First-principles data

Calculations on silver in Fm-3m with optB86b-vdW yield an elastic constant C44 of 49.20 GPa, a Poisson's ratio (Hill average) of 0.364, a longitudinal speed of sound in a polycrystal of 3.789 km/s, a transverse speed of sound in a polycrystal of 1.751 km/s and an elastic Debye temperature of 227.9 K. Experiment gives it a C44 of 46.1 GPa (fcc, 298 K), a Poisson's ratio of 0.37 (fcc), a longitudinal speed of sound of 3.65 km/s (polycrystal, 295 K), a transverse speed of sound of 1690 m/s (fcc) and a Debye temperature of 225 K (fcc, bulk value).
With PBEsol, we obtain for iridium(III) selenide in Pbcn (+3% biaxial strain in the (001) plane) a lattice constant a of 9.149 Å, a lattice constant b of 6.509 Å, a lattice constant c of 6.284 Å, a density of 11.03 g/cm³, a mean distance to the nearest neighbour of 2.472 Å and a shortest distance from Ir to its first shell of neighbours of 2.450 Å.